DFT results

Compound & Space group & Case & Functional & Result & experimental value \\
\hline
AlIrU & P$\bar{6}$2m & - & GGA-PBEsol & lattice constant a 6.799 Å; lattice constant c 4.076 Å; density 13.96 g/cm³; mean distance to the nearest neighbour 2.703 Å & a = 6.958 Å (295 K) \\
SnAlFe$_{14}$ & Cmmm & +1% biaxial strain in the (010) plane & GGA-PBEsol & lattice constant a 5.875 Å; lattice constant b 7.936 Å; lattice constant c 8.050 Å; density 8.208 g/cm³; mean distance to the nearest neighbour 2.434 Å; shortest distance from Al to its first shell of neighbours 2.468 Å & - \\
In5GaN5As & Cm & - & r2SCAN meta-GGA & lattice constant a 13.47 Å; lattice constant b 3.578 Å; lattice constant c 8.556 Å; density 6.590 g/cm³; mean distance to the nearest neighbour 2.156 Å; β of the conventional cell 105.5 ° & - \\
In$_3$Ga$_4$P$_5$As$_2$ & R3m & -3% biaxial strain in the (0001) plane & r2SCAN meta-GGA & lattice constant a 3.911 Å; lattice constant c 70.53 Å; density 4.948 g/cm³; mean distance to the nearest neighbour 2.398 Å; shortest distance from P to its first shell of neighbours 2.341 Å; longest distance from P to its first shell of neighbours 2.548 Å & - \\
tetragonal TlSe & I4/mcm & - & r2SCAN meta-GGA & lattice constant a 8.146 Å; lattice constant c 7.084 Å; density 8.007 g/cm³; mean distance to the nearest neighbour 2.897 Å & a = 8.02, c = 7 Å (tetragonal, single crystal, X-ray diffraction), density = 8.2 g/cm³ (tetragonal) \\
Ti$_2$SrBaO$_6$ & P4/mmm & - & r2SCAN meta-GGA & lattice constant a 3.956 Å; lattice constant c 7.909 Å; density 5.589 g/cm³; mean distance to the nearest neighbour 2.130 Å & - \\
C22H12N2O2S & P-1 & - & rVV10 & lattice constant a 7.109 Å; lattice constant b 10.51 Å; lattice constant c 10.60 Å; density 1.581 g/cm³; mean distance to the nearest neighbour 1.207 Å; shortest distance from H to its first shell of neighbours 1.082 Å & a = 7.175, b = 10.612, c = 10.682 Å (173.1 K, X-ray diffraction, on the paper's own axes) \\
Sc$_3$SiS$_2$ & Immm & +1% biaxial strain in the (001) plane & r2SCAN meta-GGA & lattice constant a 3.777 Å; lattice constant b 5.354 Å; lattice constant c 11.25 Å; density 3.314 g/cm³; mean distance to the nearest neighbour 2.656 Å; shortest distance from S to its first shell of neighbours 2.666 Å & - \\
Pt$_2$RhRu$_5$ & P3m1 & +2.25% uniaxial strain along [11-20] & r2SCAN meta-GGA & lattice constant a 2.726 Å; lattice constant c 17.41 Å; density 14.59 g/cm³; mean distance to the nearest neighbour 2.632 Å; shortest distance from Rh to its first shell of neighbours 2.670 Å; longest distance from Rh to its first shell of neighbours 2.785 Å & - \\
Pt$_4$Rh$_3$ & Immm & -2.4% uniaxial strain along [001] & r2SCAN meta-GGA & lattice constant a 2.761 Å; lattice constant b 3.919 Å; lattice constant c 18.80 Å; density 17.78 g/cm³; mean distance to the nearest neighbour 2.670 Å; shortest distance from Rh to its first shell of neighbours 2.664 Å & - \\
Mo$_3$Nb$_2$Ta & P2/m & -1.5% biaxial strain in the (001) plane & r2SCAN meta-GGA & lattice constant a 2.779 Å; lattice constant b 4.420 Å; lattice constant c 8.092 Å; density 10.94 g/cm³; mean distance to the nearest neighbour 2.735 Å; shortest distance from Mo to its first shell of neighbours 2.733 Å & - \\
CoZrGe & Pnma & +0.5% biaxial strain in the (001) plane & r2SCAN meta-GGA & lattice constant a 6.576 Å; lattice constant b 3.942 Å; lattice constant c 7.142 Å; density 7.994 g/cm³; mean distance to the nearest neighbour 2.505 Å; shortest distance from Zr to its first shell of neighbours 2.729 Å & - \\
PtSi$_2$O$_4$ & P2$_1$/c & -1% uniaxial strain along [100] & r²SCAN+rVV10 & lattice constant a 4.625 Å; lattice constant b 5.691 Å; lattice constant c 6.214 Å; density 7.154 g/cm³; mean distance to the nearest neighbour 1.792 Å; shortest distance from O to its first shell of neighbours 1.754 Å & - \\
SnPb$_4$S$_3$Se$_2$ & I4/mmm & at 4 GPa & r2SCAN meta-GGA & lattice constant a 4.179 Å; lattice constant c 29.50 Å; density 7.746 g/cm³; mean distance to the nearest neighbour 2.913 Å; shortest distance from Pb to its first shell of neighbours 2.898 Å; longest distance from Pb to its first shell of neighbours 3.034 Å & - \\
CdPb$_5$SeTe$_5$ & P3m1 & - & HSE06 hybrid DFT & lattice constant a 4.517 Å; lattice constant c 22.11 Å; density 7.930 g/cm³; mean distance to the nearest neighbour 3.136 Å; shortest distance from Pb to its first shell of neighbours 3.066 Å; longest distance from Pb to its first shell of neighbours 3.310 Å & - \\
Fe2CoB2 & Immm & at 15 GPa & GGA-PBEsol & lattice constant a 2.985 Å; lattice constant b 4.258 Å; lattice constant c 6.253 Å; density 8.033 g/cm³; mean distance to the nearest neighbour 1.932 Å; shortest distance from Fe to its first shell of neighbours 2.121 Å & - \\
IrTi$_2$WO$_8$ & Cmm2 & -1.5% uniaxial strain along [001] & r2SCAN meta-GGA & lattice constant a 6.660 Å; lattice constant b 6.692 Å; lattice constant c 5.800 Å; density 7.706 g/cm³; mean distance to the nearest neighbour 1.941 Å; shortest distance from Ti to its first shell of neighbours 1.884 Å & - \\
Mo$_3$TiSe$_5$Te$_3$ & Cm & +0.75% biaxial strain in the (100) plane & r²SCAN+D3(BJ) & lattice constant a 27.66 Å; lattice constant b 3.361 Å; lattice constant c 6.044 Å; density 6.728 g/cm³; mean distance to the nearest neighbour 2.584 Å; shortest distance from Mo to its first shell of neighbours 2.526 Å & - \\
Ga$_2$Cu$_2$YBa & P$\bar{3}$m1 & -2.4% uniaxial strain along [1-100] & r2SCAN meta-GGA & lattice constant a 4.422 Å; lattice constant c 7.880 Å; density 6.034 g/cm³; mean distance to the nearest neighbour 2.753 Å; shortest distance from Ba to its first shell of neighbours 3.554 Å; longest distance from Ba to its first shell of neighbours 3.940 Å & - \\
stannite ZnCu$_2$SiS$_4$ & - & -0.8% biaxial strain in the (110) plane & r2SCAN meta-GGA & lattice constant a 5.219 Å; lattice constant c 10.40 Å; density 4.089 g/cm³; mean distance to the nearest neighbour 2.201 Å; shortest distance from Zn to its first shell of neighbours 2.340 Å; longest distance from Zn to its first shell of neighbours 2.355 Å & unstrained ZnCu2SiS4 (α, orthorhombic): density = 3.94 g/cm³ (experimental density) \\
Al3P2As & P3m1 & - & GGA-PBEsol & lattice constant a 3.917 Å; lattice constant c 9.597 Å; density 2.836 g/cm³; mean distance to the nearest neighbour 2.382 Å; shortest distance from Al to its first shell of neighbours 2.369 Å; longest distance from Al to its first shell of neighbours 2.454 Å & - \\
AlB$_3$N$_2$P$_2$ & - & isolated sheet & HSE06 hybrid DFT & lattice constant a 3.045 Å; lattice constant b 5.221 Å; mean distance to the nearest neighbour 1.608 Å; height between the outermost atoms 3.378 Å & - \\
C$_4$H$_{10}$N$_4$O$_2$ & P$\bar{1}$ & at 4 GPa & HSE06+D3 & lattice constant a 4.862 Å; lattice constant b 7.488 Å; lattice constant c 8.482 Å; density 1.712 g/cm³; mean distance to the nearest neighbour 1.085 Å; shortest distance from N to its first shell of neighbours 1.007 Å & C4H10N4O2 (P-1): a = 5.112, b = 7.944, c = 9.247 Å (295 K, X-ray diffraction, on the paper's own axes) \\
Pd2Zn3 & P-3m1 & +2% biaxial strain in the (0001) plane & r2SCAN meta-GGA & lattice constant a 4.308 Å; lattice constant c 5.081 Å; density 8.316 g/cm³; mean distance to the nearest neighbour 2.530 Å; shortest distance from Zn to its first shell of neighbours 2.510 Å; longest distance from Zn to its first shell of neighbours 3.059 Å & - \\
Pb$_2$GeMgTe$_4$ & Cmmm & at 4 GPa & r2SCAN meta-GGA & lattice constant a 8.680 Å; lattice constant b 12.26 Å; lattice constant c 4.350 Å; density 7.332 g/cm³; mean distance to the nearest neighbour 3.051 Å; shortest distance from Pb to its first shell of neighbours 3.064 Å & - \\
InAu$_2$RhLa$_4$ & R$\bar{3}$m & at 1.5 GPa & r2SCAN meta-GGA & lattice constant a 5.319 Å; lattice constant c 25.58 Å; density 9.279 g/cm³; mean distance to the nearest neighbour 3.062 Å; shortest distance from La to its first shell of neighbours 2.857 Å; longest distance from La to its first shell of neighbours 3.672 Å & - \\
V3PdCu & I4mm & -1.5% biaxial strain in the (001) plane & r2SCAN meta-GGA & lattice constant a 2.977 Å; lattice constant c 14.76 Å; density 8.200 g/cm³; mean distance to the nearest neighbour 2.552 Å; shortest distance from V to its first shell of neighbours 2.525 Å; longest distance from V to its first shell of neighbours 3.115 Å & - \\
Cu$_3$FeHf$_4$ & Pmmm & - & GGA-PBEsol & lattice constant a 3.114 Å; lattice constant b 4.531 Å; lattice constant c 9.017 Å; density 12.54 g/cm³; mean distance to the nearest neighbour 2.699 Å & - \\
PbSnLa$_4$Ge$_4$ & P4/m & - & r2SCAN meta-GGA & lattice constant a 7.769 Å; lattice constant c 4.461 Å; density 7.228 g/cm³; mean distance to the nearest neighbour 2.900 Å & - \\
Ca5Au4Mg & P4/mmm & +1.2% uniaxial strain along [001] & r2SCAN meta-GGA & lattice constant a 3.635 Å; lattice constant c 19.02 Å; density 6.690 g/cm³; mean distance to the nearest neighbour 3.149 Å; shortest distance from Au to its first shell of neighbours 3.086 Å; longest distance from Au to its first shell of neighbours 3.163 Å & - \\
V$_2$Zn$_3$O$_8$ & R$\bar{3}$m & +2% biaxial strain in the (0001) plane & HSE06 hybrid DFT & lattice constant a 6.137 Å; lattice constant c 13.65 Å; density 4.766 g/cm³; mean distance to the nearest neighbour 1.787 Å; shortest distance from Zn to its first shell of neighbours 2.037 Å; longest distance from Zn to its first shell of neighbours 2.198 Å & unstrained V2Zn3O8 (Cmce): density = 5000 kg/m³ \\
Ni$_2$CoPt$_{12}$ & I4/m & - & GGA-PBEsol & lattice constant a 6.079 Å; lattice constant c 11.55 Å; density 19.59 g/cm³; mean distance to the nearest neighbour 2.686 Å & - \\